Computed values

Si2CGe (P63mc), -2.25% biaxial strain in the (0001) plane / r²SCAN / N(E) within ~0.2 eV of E$_F$ 0.190 states/eV per atom / strain-induced change in total energy 11.28 meV/atom / average in-plane stress (σ$_{xx}$ + σ$_{yy}$)/2 (tensile > 0) -5.632 GPa
RuCu$_2$Al$_3$ (P-3m1) / r²SCAN / ρλ along the c-axis 15.21 10⁻¹⁶ Ω m²
ordered In$_{0.5}$Ga$_{0.5}$As$_{0.25}$P$_{0.5}$Sb$_{0.25}$ (P2), under 1.5 GPa / PBEsol / theoretical band gap 0.00 eV
ordered Cs$_{0.5}$Rb$_{1.5}$Se (P-4m2) / SevenNet-l3i5 (machine-learned potential) / volume per atom 46.4 Å³ per atom
Y$_3$ScO$_6$ (R-3) / HISS / theoretical band gap 7.04 eV
B$_2$NP (P-4m2), -3% isotropic strain within the (110) plane / PBEsol+D3(BJ) / theoretical lowest direct band-gap energy E$_{dir}$ 0.900 eV
Ca$_3$HgZn$_2$Te$_6$ (P3m1) / AK13 / theoretical band gap 1.41 eV
orthorhombic SnS (Pnma), under 4.5 GPa / PET-OMAD-S (machine-learned potential) / volume per atom 21.3 Å³ per atom [lab value: SnS (Pnma) at ambient pressure: volume = 24.54 Å³/atom (diffraction)]